## Ca2Gd2O5 (space group C2/m)
r²SCAN results
average volume per atom: 14 Å³ per atom

## KMnCoGa2P (space group P4/nmm)
r²SCAN results
average volume per atom: 21 Å³ per atom

## CaNi<sub>3</sub>Se<sub>4</sub> (space group P-6m2)
r²SCAN results
average volume per atom: 18 Å³ per atom

## BiCoMn<sub>2</sub>O<sub>6</sub> (space group P2<sub>1</sub>/m)
r2SCAN+U+rVV10 results
average volume per atom: 11 Å³ per atom

## CsRbO (space group R-3m)
r²SCAN results
average volume per atom: 32 Å³ per atom

## Bi<sub>2</sub>SnS<sub>5</sub> (space group Pmn2<sub>1</sub>)
r2SCAN+rVV10 results
average volume per atom: 26 Å³ per atom

## TbMnMo<sub>5</sub>S<sub>8</sub> (space group P1)
r²SCAN results
average volume per atom: 18 Å³ per atom

## Ba6Zr10O11 (space group P4mm), no spin
r²SCAN results
average volume per atom: 22 Å³ per atom

## CaNbSe<sub>3</sub> (space group R-3)
r2SCAN+rVV10 results
average volume per atom: 26 Å³ per atom

## Zn2ZrO4 (space group R-3m)
r²SCAN results
average volume per atom: 12 Å³ per atom

## Al<sub>2</sub>BN<sub>3</sub> (space group Cmc2<sub>1</sub>)
r²SCAN results
average volume per atom: 9 Å³ per atom

## V2SiO6 (space group Pnma)
r2SCAN+U results
average volume per atom: 11 Å³ per atom

## MgRu2O5 (space group P21/c)
r²SCAN results
average volume per atom: 10 Å³ per atom

## KFeO<sub>2</sub> (space group Pna2<sub>1</sub>)
r2SCAN+U results
average volume per atom: 16 Å³ per atom
experimental value: KFeO2 (Pbca): volume = 15.55 Å³/atom (diffraction)

## In<sub>3</sub>O<sub>4</sub> (space group P2<sub>1</sub>/c)
r²SCAN results
average volume per atom: 15 Å³ per atom

## AgZnAlO<sub>3</sub> (space group R3m)
r²SCAN results
average volume per atom: 11 Å³ per atom

## Au<sub>2</sub>HfS<sub>3</sub> (space group P1)
r2SCAN+rVV10 results
average volume per atom: 21 Å³ per atom

## Sc<sub>2</sub>SiBr<sub>2</sub> (space group P-3m1)
r²SCAN results
average volume per atom: 25 Å³ per atom

## Ac<sub>4</sub>Ni<sub>4</sub>Hf<sub>3</sub>Sn<sub>4</sub>F<sub>8</sub> (space group P-3m1)
HSE06 results
average volume per atom: 19 Å³ per atom

## CrGe<sub>4</sub> (space group P-3m1)
r²SCAN results
average volume per atom: 21 Å³ per atom

## Cs2LiCu2Fe2TaSe8 (space group P2)
r²SCAN results
average volume per atom: 31 Å³ per atom

## Ba<sub>2</sub>CoCu<sub>2</sub>N<sub>2</sub> (space group Cmce)
GGA-PBEsol results
average volume per atom: 19 Å³ per atom

## triclinic CaZnUO5 (space group P-1, no. 2)
r2SCAN+rVV10 results
average volume per atom: 14 Å³ per atom

## GaMoO<sub>2</sub> (space group C2/m)
r²SCAN results
average volume per atom: 12 Å³ per atom